Computed values

Au6TaV in No. 65 was studied in HSE06 (remark: doubtful: the run may have ended in a false, metastable or unconverged electronic or spin state), where its softest optical mode frequency at q = 0 (negative if unstable) equals -25.85 cm^-1.

PdTiZr in No. 129 (-1.6% biaxial strain in the (001) plane) was studied in rev-vdW-DF2, where its N(E) within ~0.2 eV of E_F equals 0.950 states/eV per atom, its strain energy E_s equals 2.398 meV per atom and its direction-averaged in-plane stress σ_ip (positive for tension) equals -0.711 GPa.

Al5AsP4 in No. 119 (at 2 GPa) was studied in r²SCAN, where its average volume per atom equals 20 A^3/atom.

Within PET-MAD-S 1.6+D3(BJ) (machine-learned potential), B4N3P in No. 6 is found to have a bulk modulus K of 273 GPa.

Within r2SCAN+rVV10, PtTe4V in No. 164 is found to have a N(E) within ~0.2 eV of E_F of 0.607 states/eV per atom, a spin polarization around the Fermi energy of 61.09 % and a largest atomic spin magnetic moment of 2.069 μB.

CuLaO2 in No. 194 was studied in r²SCAN, where its unit cell dimension a equals 3.843 Å, its c-axis length equals 11.30 Å, its density equals 5.385 g/cc, its average nearest-neighbor distance equals 1.963 Å, its shortest O–X distance (X in the first shell) equals 1.804 Å and its maximum distance from O to its first-shell neighbors equals 1.804 Å.

Within HSE06, Y2Zr4Pt5Rh in I4/mmm is found to have a N(E) within ~0.4 eV of E_F of 0.521 states/eV per atom.

Within r2SCAN+D3(BJ)-ATM, Li2SiS3 in Cmc21 is found to have an E_f of -1.3 eV per atom.

As measured, CCdN2 (R-3m) has a volume of 13.10 Å³/atom (diffraction). CCdN2 in No. 166 was studied in AM05, where its average volume per atom equals 13 A^3/atom.

Within HSE06, SnReS2Se2 in P-6m2 (remark: doubtful: it includes the strain energy of another functional's geometry) is found to have an E_f of -0.1 eV per atom.

Hg4MgSeTe4 in No. 44 was studied in r²SCAN, where its softest optical mode frequency at q = 0 (negative if unstable) equals 13.24 cm^-1.

Within GGA-PBEsol, c-N4Zr3 (+1% biaxial strain in the (110) plane) is found to have a softest optical mode frequency at q = 0 (negative if unstable) of 132.2 cm^-1.

LaSr in No. 129 (on the lattice of CaLa) was studied in GGA-PBEsol, where its electron-phonon resistivity at 300 K equals 84 uOhm cm.

Within AM05, Co2NiZr2 in No. 71 is found to have a calculated bandgap energy of 0.0 eV.

Within rVV10, AsF2O2P in No. 1 (remark: doubtful) is found to have a mean bond length at the As site for 3-fold coordination of 1.847 Å.

Within r2SCAN+SOC, Cu2InSb2 in P-3m1 is found to have a N(E) within ~0.2 eV of E_F of 0.367 states/eV per atom.